Crystal, Symmetry, Method, Shear modulus [GPa], Young's modulus [GPa], expt.
Mo26Sn, Im-3m, DFT-r2SCAN, 122, 317, -
Li2Bi2GaO5(OH)5, P1, r2SCAN+D4, 28, 74, -
MgCrO4, P63mc, DFT-r2SCAN, 52, 130, -
Al24SnGe4TcO48, C2/m, DFT-r2SCAN, 104, 263, -
Sr3CuZn2Si3, Cmcm, DFT (LDA), 42, 104, -
AgNbO3, C2/m, DFT-r2SCAN, 22, 59, -
MnAu2TeO6, C2, r2SCAN+U, 33, 87, -
Ag2SiF6, C2/m, DFT-r2SCAN, 6, 16, -
ThPt3, R-3m, DFT-r2SCAN, 66, 179, -
Cd2O(SO4), C2/c, DFT-r2SCAN, 23, 63, -
AgSO4, P21/m, DFT-r2SCAN, 18, 46, -
AlP, P2/m, DFT-r2SCAN, 49, 123, -
Zr3V2MnGe3, Pmmn, DFT-r2SCAN, 81, 201, -
GaAl4As5, P21, r2SCAN+rVV10, 44, 111, -
SrCuZnGaS4, P31, DFT-r2SCAN, 32, 82, -
Al16Sb19, R3, r2SCAN+rVV10, 28, 72, -
Bi2Te3, P63mc, r2SCAN+D4, 15, 38, "Bi2Te3 (R-3m): shear modulus 18 GPa (polycrystal, 300 K, resonant ultrasound), Young's modulus 47 GPa (polycrystal, 300 K, resonant ultrasound)"
Ta17Zn5, P2/m, DFT-r2SCAN, 55, 150, -
ThTiO4, I41/a, DFT-PBEsol, 34, 96, -
Hf2Mo3N6, P63/mcm, DFT-r2SCAN, 133, 342, -
Mg2MoO5, C2/m, DFT-r2SCAN, 31, 78, -
K2BeS2, Ibam, DFT-r2SCAN, 16, 41, -
Cu3AgBe4, P4/mmm, DFT-r2SCAN, 71, 184, -
Ca2RuO4, Pbca, DFT-r2SCAN, 51, 135, -
Na5TlCo2Hf2V6O24, C2/c, DFT-r2SCAN, 40, 102, -
BeAl4P4Se, Pmn21, DFT-r2SCAN, 51, 128, -
Sn2Ta2O7, P1, r2SCAN+rVV10, 48, 120, -
cubic antiperovskite Mg3SbN, -, r2SCAN+rVV10, 70, 166, -
NbCu4In5, P4/mmm, DFT-r2SCAN, 34, 92, -
TlSr2InV2O10, P-1, DFT-r2SCAN, 35, 92, -
In8As6Te3, P31m, r2SCAN+rVV10, 21, 53, -
HgMo2Se4, P-3m1, DFT-r2SCAN, 19, 49, -